{"formula": "wurtzite-derived Mg2PN3", "xc": "r²SCAN", "density [g/cm³]": 3.12, "energy above competing phases [meV/atom]": -244, "cohesive energy [eV/atom]": 4.65}
{"formula": "Zr8Pt24B", "sg": "P4mm", "case": "no spin", "xc": "r²SCAN", "volume [Å³/atom]": 16.1}
{"formula": "Ba2Lu(BO3)2Cl", "sg": "P2_1/m, no. 11", "xc": "r2SCAN+rVV10", "magnetic moment [μB/atom]": 0.00}
{"formula": "La2Te", "sg": "R-3m, no. 166", "xc": "r2SCAN+rVV10", "magnetic moment [μB/atom]": 0.00}
{"formula": "LiNb3O8", "sg": "P21/c", "xc": "HSE", "calculated least direct gap [eV]": 4.69, "calculated band gap with spin-orbit coupling [eV]": 4.64, "experimental value": "band gap 3.71 eV (powder, diffuse reflectance), band gap 3.76 eV (powder, diffuse reflectance)"}
{"formula": "Nd2Nb3Si4", "sg": "Pnma, no. 62", "xc": "r²SCAN", "shear modulus [GPa]": 90, "Young's modulus [GPa]": 220}
{"formula": "Hf6C2N3", "sg": "P-31m, no. 162", "case": "dilute limit of Cu doping", "xc": "r²SCAN", "heat of solution of Cu [eV]": 1.42, "heat of solution of Cu at saturation [eV]": 1.96, "change of volume by one atom of Cu [Å³]": 12.2, "excess of the heat at saturation over that from the element [eV]": 0.54}
{"formula": "(01-12)-oriented LuSF surface", "sg": "R-3m, no. 166", "xc": "r²SCAN", "surface energy [J/m2]": 0.66}
{"formula": "Sc2PdAl8", "sg": "P4/mmm", "xc": "r²SCAN", "mean surface energy of the equilibrium shape [J/m²]": 1.38, "flatness of the equilibrium shape": 1.03, "elongation of the equilibrium shape": 1, "sphericity of the equilibrium shape": 0.94, "formation energy of a 5 nm particle [eV per atom]": -0.338}
{"formula": "Hg2CdTe2S", "sg": "Cmc21", "xc": "r2SCAN+rVV10", "flatness of the equilibrium shape": 1.18, "share of the equilibrium shape on its main form of face [%]": 40, "mean surface energy of the equilibrium shape [J/m²]": 0.308, "formation energy of a 5 nm particle [eV per atom]": -0.232}
{"formula": "CuAs2", "sg": "P2_1/c, no. 14", "xc": "HSE", "calculated least direct gap [eV]": 1.20, "calculated band gap with spin-orbit coupling [eV]": 1.08}
{"formula": "K2CuTaSe4", "sg": "Fddd, no. 70", "case": "neutral copper-site vacancy (V_Cu), Cu-rich conditions", "xc": "r²SCAN", "formation energy [eV]": 1.50}
{"formula": "TmPd5Si", "sg": "P4/mmm, no. 123", "xc": "r²SCAN", "remark": "4f moments left out", "magnetic moment [μB/atom]": 0.00}
{"formula": "AgMgCl3", "sg": "R-3, no. 148", "xc": "r2SCAN+rVV10", "volume [Å³/atom]": 21.9}
{"formula": "La7Ga16TaO36", "sg": "P1, no. 1", "xc": "r²SCAN", "formation energy [eV/atom]": -2.56}
{"formula": "SrPt5Si2", "sg": "Immm, no. 71", "xc": "r²SCAN", "calculated band gap [eV]": 0.00}
{"formula": "Ag2Zn(CO3)2", "sg": "R-3, no. 148", "case": "arsenic at the oxygen position (As_O)", "xc": "r2SCAN, against HSE06's band edges", "defect's donor level, below the conduction-band bottom [eV]": 1.66, "defect's acceptor level, above the valence-band top [eV]": 2.23, "defect's deepest level, from the nearer band edge [eV]": 1.48}
{"formula": "Sr3Ga2O6", "sg": "R-3c", "xc": "r²SCAN", "shear modulus [GPa]": 53, "Young's modulus [GPa]": 139}
{"formula": "Hg2CdSe3", "sg": "Cc, no. 9", "case": "start: HSE06", "xc": "GW (G0W0@HSE06)", "calculated band gap [eV]": 0.47}
{"formula": "(110)-oriented Hf2MoPd surface", "sg": "Fm-3m, no. 225", "case": "slab: large", "xc": "r²SCAN", "adsorption energy of H by r2SCAN [eV]": -1.12, "adsorption energy of S by r2SCAN [eV]": -3.10, "adsorption energy of H less that of S by r2SCAN [eV]": 1.98}
{"formula": "magnesium molybdate", "sg": "P-1, no. 2", "xc": "r²SCAN", "density [g/cm³]": 4.68, "energy above competing phases [meV/atom]": 6, "cohesive energy [eV/atom]": 5.60}
{"formula": "BaDyFe4O7", "sg": "P1", "case": "interstitial Na", "xc": "r2SCAN+U", "remark": "4f moments left out", "binding energy of one added Na atom [eV]": -0.61, "voltage for one added Na atom [V]": -0.61, "volume that one added Na atom takes up [Å³]": 9.2, "change of the cell's net moment with one Na atom added [μB]": -3}
{"formula": "Sr3Pt", "sg": "P6_322, no. 182", "xc": "r²SCAN", "bulk modulus [GPa]": 21}
{"formula": "Ti2Sn3O10", "sg": "Cmm2, no. 35", "xc": "HSE", "calculated least direct gap [eV]": 3.59, "calculated band gap with spin-orbit coupling [eV]": 3.59}